formula & space group & system & theory & remark & calculated band gap [eV] & experiment \\
\hline
HfMoN2 & P-3m1 & biaxially strained by -2% in the (10-10) plane & PW91 & - & 0.00 & - \\
ZrGeO4 & Cmmm & - & HSE03 & - & 2.67 & - \\
W3MoS8 & P-6m2 & -1.5% biaxial strain in the (0001) plane & GFN1-xTB (tight binding) & - & 1.15 & Mo0.25W0.75S2 (alloy, P63/mmc): band gap = 2.27 eV (1 layer, 300 K, scanning tunnelling spectroscopy) \\
Mo3ReS8 & P-6m2 & at 1.5 GPa & SCAN & - & 0.00 & - \\
ordered Ge0.5Si0.5O2 & I41md & [110] axis strained uniaxially by -1% & HSE06@PBE & - & 5.04 & - \\
Ga4TeSeS2 & Cm & - & DFT (PBEsol) & - & 0.36 & - \\
TlCu2TaS4 & Ama2 & +2.4% biaxial strain in the (001) plane & DFT (PBEsol) & - & 1.71 & - \\
CsRbSnI6 & F-43m & [111] axis strained uniaxially by +0.75% & DFT (PBE) & doubtful: the gap is so narrow that the bands may be crossed or inverted & 0.13 & - \\
CdHgCl2Br2 & P21/m & [010] axis strained uniaxially by +1.6% & PBE+D3(BJ) & - & 2.11 & - \\
Ir2PtNiSi4 & Pm & - & DFT-LDA & - & 0.00 & - \\
Cd2PI & P3m1 & -2.4% biaxial strain in the (0001) plane, other dimensions held & HSE06 hybrid DFT & - & 0.66 & - \\
Bi2TaNbO8 & Pm & [100] axis strained uniaxially by +3% & PBE0@PBE & - & 4.22 & - \\